Simulation summary

Ac4Se3STe2 in No. 8, under uniaxial strain of +0.5% in the [010] direction by DFT (PBEsol) -> V/N 33.9 A^3/atom
Os2O5 in C2/m by hybrid DFT (HSE06) -> V/N 12.7 A^3/atom
NaAuTe in P63mc by DFT (r2SCAN) (remark: doubtful: this method may have relaxed the cell to another structure than the given one) -> V/N 26.6 A^3/atom [experiment: NaAuTe (P63/mmc): volume = 25.54 Å³/atom (diffraction)]
4H-ZnS in No. 186, under 2.5 GPa by optPBE-vdW -> V/N 19.8 A^3/atom [experiment: ZnS (4-layer polytype, P63mc) at ambient pressure: volume = 19.81 Å³/atom (diffraction)]
Na2PdC2 in P-3m1, -1.2% uniaxial strain along [0001] by DFT (r2SCAN) -> V/N 17.7 A^3/atom
Sc2ZrIn in P4/mmm, +1% biaxial strain in the (001) plane by PET-OMAD-S (machine-learned potential) (remark: doubtful: it relaxed to a cell whose proportions differ from the given one's by over 8%) -> V/N 22.4 A^3/atom
Ca3Sc4O9 in No. 148 by DFT (r2SCAN) -> V/N 13.0 A^3/atom
Mg6HgSe3Te4 in No. 160 by DFT (r2SCAN) -> V/N 30.8 A^3/atom
YIn4N5 in No. 119 by DFT (PBEsol) -> V/N 15.9 A^3/atom
Ca3Lu4O9 in No. 155 by DFT (r2SCAN) -> V/N 14.4 A^3/atom
LiYOSe in R3m by SevenNet-0+D3(BJ) (machine-learned potential) (remark: doubtful: it relaxed to a cell whose proportions differ from the given one's by over 8%) -> V/N 16.5 A^3/atom
PtPd6Cu in No. 225 by WC -> V/N 14.4 A^3/atom